When Co2Ge (space group Pnma) is calculated with GGA-PBE, the highest magnetic moment on any atom is 0.81 Bohr magnetons, the μ_0M_s is 0.42 T, the absolute spin polarisation at the Fermi level is 22 % and the energy gain of the FM state over the most stable alternative spin configuration is 16 meV per magnetic atom.
When TeO2 (space group P-421m) is calculated with HSE, the computed minimum vertical gap between the valence and conduction bands is 4.90 eV. Measurements on TeO2 (alpha-TeO2 (paratellurite), P41212) find a smallest direct gap of 3.79 eV (powder, diffuse reflectance spectroscopy).
We ran r²SCAN+rVV10 on Na2CuBe3P3 (space group Cm) and found that its modulus of rigidity (G) is 42 GPa and its Young's modulus is 103 GPa.
We ran r²SCANh on KBeNbO4 (space group P63) and found that its volume is 15.5 Å^3/atom.
We ran HSE on KLuS2 (space group R-3m) and found that its computed electronic band gap is 3.34 eV. In the lab, it shows an optical gap of 4.03 eV (at room temperature, by photoluminescence excitation, on Eu-doped single-crystalline platelets).
We ran HSEsol on RbTlCl2 (space group P4/mmm) and found that its net magnetization is 0.00 μ_B/atom.
We ran r²SCAN+rVV10 on Cs2PtSe4 (space group C2/m) and found that its formation energy is -0.86 eV atom⁻¹.
We ran r²SCAN+rVV10 on LiTaMoO6 (space group P21212) and found that its net magnetization is 0.00 μ_B/atom.
We ran r²SCAN on InSnI3 (space group R3c) and found that its net magnetization is 0.00 μ_B/atom.
When NaAs2F7 (space group Imm2) (gap: HSE06, wavelength: 589, thickness: 500) is calculated with r²SCAN+rVV10 with independent particles and HSE06's gap, the IPA optical dielectric constant is 2.54.
We ran r²SCAN on LiGdSiS4 (space group I-4) and found that its volume is 20.6 Å^3/atom.
We ran HSEsol on BaYAgTe3 (space group Cmcm) and found that its computed minimum vertical gap between the valence and conduction bands is 1.57 eV, its theoretical density is 6.34 g/cm3 and its energy above the convex hull of competing phases is -35 meV/atom.